DFT results

crystal  symmetry  system  functional  remark  result  measured
lithium hexafluorostannate  No. 162  -  DFT (PBE)  -  volume 11 Å³/atom  -
magnesium oxide  -  (110) surface, 4.5 Å film  HSE06@PBE  -  calculated smallest direct gap 2.894 eV  bulk MgO (magnesia, Fm-3m): band gap = 7.8 eV
LuNi2B2C  I4/mmm  (100) surface, 5.1 Å film  DFT (PBE)  doubtful: it includes the strain energy of another functional's geometry  surface energy 2.5 J/m2  -
Cd₄TeS₃  No. 215  -  RPBE  -  volume 30 Å³/atom  -
Ga6P5As  Pm  Ge substituting for Ga (site 5 of 6), 16.7% Ge  rSCAN  -  calculated gap between filled and empty levels 0.000 eV  -
GaAl₂N₃  No. 156  neutral N-site vacancy (VN) (next to 1 Al and 3 Ga), 24-atom cell  rSCAN  -  calculated widest gap near the Fermi level 1.995 eV; calculated gap between filled and empty levels 0.000 eV  GaAl2N3 (alloy, P63mc): band gap = 4.87 eV (film, optical transmittance and reflectance)
Ni₃Sn₄  No. 12  (001) surface, 9.9 Å film  DFT (LDA)  -  surface energy 1.2 J/m2  -
cobalt  No. 225  (110) surface, 7.4 Å film  EAM (force field)  -  surface energy 2.6 J/m2  Co (Fm-3m): mean surface energy = 2.282 J/m² (high temperature, near melting point)